{"compound": "cubic Ni₂₀Hf₃B₆", "space_group": "Fm3̄m, no. 225", "method": "PBE", "net moment [μB per atom]": 0.0}
{"compound": "hexagonal manganese antimonide", "system": "-1% (0001) biaxial strain", "method": "PBE", "net moment [μB per atom]": 1.6, "observed": "unstrained MnSb (P63/mmc): saturation moment per atom = 1.76 μB (extrapolated to 0 K)"}
{"compound": "orthorhombic Fe₂Rb₂O₃", "space_group": "Pnma, no. 62", "method": "r2SCAN", "net moment [μB per atom]": 0.0}
{"compound": "L10 FeNi", "system": "ε_[001] = +1.5%, uniaxial", "method": "LAK", "net moment [μB per atom]": 1.8, "observed": "unstrained Fe0.5Ni0.5 (alloy, Fm-3m): saturation moment per atom = 1.69 μB (experimental value quoted from Swartzendruber et al.)"}
{"compound": "rhombohedral HfTi₂BaO₆", "space_group": "R32, no. 155", "system": "3 GPa", "method": "PBE", "net moment [μB per atom]": 0.1}
{"compound": "monoclinic Pb₂MnTiSi₂", "space_group": "C2/m, no. 12", "method": "optB88-vdW", "net moment [μB per atom]": 0.5}
{"compound": "cubic Rh₄CuCoO₈", "space_group": "F4̄3m, no. 216", "system": "ε_[001] = -0.75%, uniaxial", "method": "PBEsol", "net moment [μB per atom]": 0.2}
{"compound": "FeCoNi2", "space_group": "R-3m", "system": "-1.5% biaxial strain in the (0001) plane", "method": "PBEsol", "net moment [μB per atom]": 1.3}
{"compound": "NiCdCl₄", "system": "isolated sheet", "method": "PBEsol+U", "net moment [μB per atom]": 0.3}
{"compound": "RuFe", "space_group": "R-3m", "method": "LAK", "remark": "not the ground state", "net moment [μB per atom]": 1.8}
{"compound": "hexagonal Mo₂VC₃", "space_group": "P6̄m2, no. 187", "system": "lattice parameters set to TaMo₂C₃ values", "method": "PBEsol", "net moment [μB per atom]": 0.0}
{"compound": "NiO₈Cl₂", "system": "isolated sheet, isotropic in-plane strain of +1%", "method": "PBEsol+U", "net moment [μB per atom]": 0.2}
{"compound": "orthorhombic vanadium(III) oxide chloride", "space_group": "Pmmn, no. 59", "system": "-2.4% biaxial strain parallel to (001), zero out-of-plane strain", "method": "LDA", "net moment [μB per atom]": 0.7}
{"compound": "rhombohedral Zn₄CdCoO₆", "space_group": "R3, no. 146", "method": "WC", "net moment [μB per atom]": 0.3}
{"compound": "titanium tribromide", "system": "isolated sheet, uniaxially strained by -1.5% along a shortest lattice vector", "method": "PBE", "net moment [μB per atom]": 0.2}
{"compound": "orthorhombic VNbHf₂O₈", "space_group": "Cmm2, no. 35", "system": "ε_[100] = -1%, uniaxial", "method": "PBEsol", "net moment [μB per atom]": 0.2}
{"compound": "tetragonal NbVSr₂O₆", "space_group": "P4/mmm, no. 123", "system": "-2.25% biaxial strain parallel to (001), zero out-of-plane strain", "method": "PBE", "net moment [μB per atom]": 0.2}
{"compound": "orthorhombic europium(II) hydride", "space_group": "Pnma, no. 62", "system": "-0.75% (001) biaxial strain", "method": "SCAN", "net moment [μB per atom]": 2.3}
{"compound": "hexagonal Fe₇Ge₄", "space_group": "P6̄m2, no. 187", "system": "+1% biaxial strain parallel to (112̄0), zero out-of-plane strain", "method": "PBE", "net moment [μB per atom]": 1.2}
{"compound": "rutile-type vanadium(II) fluoride", "system": "+1% (001) biaxial strain", "method": "TPSS", "net moment [μB per atom]": 1.0}
{"compound": "monoclinic V₂Li₅F₁₃", "space_group": "C2/m, no. 12", "method": "r2SCAN", "net moment [μB per atom]": 0.1}
{"compound": "CeRuSi", "space_group": "P4/nmm", "method": "PBEsol", "net moment [μB per atom]": 0.1}
{"compound": "tetragonal VTiO₄", "space_group": "I4̄m2, no. 119", "system": "-3% (110) biaxial strain", "method": "LDA", "net moment [μB per atom]": 0.1}
{"compound": "orthorhombic Cr₂ZnNa₂O₆", "space_group": "Fdd2, no. 43", "method": "PBE+U", "net moment [μB per atom]": 0.4}
{"compound": "Ni3Cu", "space_group": "I4/mmm", "system": "+3% uniaxial strain along [110]", "method": "PBE", "net moment [μB per atom]": 0.4}
{"compound": "Mn2PtPd5", "space_group": "P4/mmm", "system": "+1.6% biaxial strain in the (110) plane", "method": "WC", "net moment [μB per atom]": 1.1}
{"compound": "orthorhombic Mn₂SbNbO₇", "space_group": "Ima2, no. 46", "method": "r2SCAN", "net moment [μB per atom]": 0.0}
{"compound": "orthorhombic Ir₂GdSi", "space_group": "Pnma, no. 62", "method": "PBE+U", "net moment [μB per atom]": 1.8}
{"compound": "VMoSSe3", "space_group": "P3m1", "method": "LDA", "net moment [μB per atom]": 0.0}
{"compound": "Ta2CrN3", "space_group": "Immm", "method": "r2SCAN+rVV10", "net moment [μB per atom]": 0.5}
{"compound": "tetragonal AlZnCuMn", "space_group": "P4mm, no. 99", "system": "8 GPa", "method": "LDA", "net moment [μB per atom]": 0.5}
{"compound": "rhombohedral Pt₇Eu₃B₂", "space_group": "R3̄m, no. 166", "method": "PBE+U", "net moment [μB per atom]": 1.8}